Si2CGe (No. 115) was studied in GFN1-xTB (tight binding), where its cell volume per atom equals 16.3 Å³/atom.
ZnPb3O4 (No. 99) was studied in PBE+D3(BJ), where its cell volume per atom equals 18.4 Å³/atom.
Within r²SCAN+D3(BJ), BiOI (No. 62) is found to have a cell volume per atom of 25.6 Å³/atom. When BiOI (P4/nmm) is measured, the volume is 24.16 Å³/atom (diffraction).
Mo6PtAl (Pm-3) (+0.75% uniaxial strain along [111]) was studied in MACE-MPA-0 (machine-learned potential), where its cell volume per atom equals 15.7 Å³/atom.
Within GGA-PBE, CrWCN (No. 160) is found to have a cell volume per atom of 9.9 Å³/atom.
Within PBE+D3(BJ), CuSnO2 (No. 99) is found to have a cell volume per atom of 15.3 Å³/atom.
LiAu3O2 (No. 166) was studied in SevenNet-l3i5 (machine-learned potential), where its cell volume per atom equals 16.3 Å³/atom.
Within GGA-PBEsol, WNb (No. 221) is found to have a cell volume per atom of 16.4 Å³/atom.
Within GFN1-xTB (tight binding), ZrS2 (Pca21) (-1.5% uniaxial strain along [100]) is found to have a cell volume per atom of 20.2 Å³/atom.
Within PET-OMAD-S (machine-learned potential), Hf2ZrTiN4 (Cm) (-3% biaxial strain in the (010) plane) is found to have a cell volume per atom of 10.6 Å³/atom.
Pt3PdSi4 (No. 6) (-1.2% biaxial strain parallel to (100)) was studied in GGA-PBE, where its cell volume per atom equals 15.2 Å³/atom.
Within GGA-PBEsol, K2BiNbO6 (No. 25) is found to have a cell volume per atom of 13.8 Å³/atom.
Within CHGNet 0.3.0 (machine-learned potential), CdZnSe2 (P-4m2) is found to have a cell volume per atom of 26.6 Å³/atom.
Within PET-OMAD-S (machine-learned potential), TiO2-II (No. 60) (-0.5% biaxial strain parallel to (001)) is found to have a cell volume per atom of 10.1 Å³/atom. In the lab, unstrained TiO2 (P42/mnm) shows a volume of 10.40 Å³/atom (diffraction).
AuCuSnBi (No. 10) ([010] axis strained uniaxially by -0.8%) was studied in GGA-PBE, where its cell volume per atom equals 22.9 Å³/atom.
Within r2SCAN meta-GGA, Cu is found to have a cell volume per atom of 11.5 Å³/atom. As measured, it has a volume of 11.50 Å³/atom (diffraction).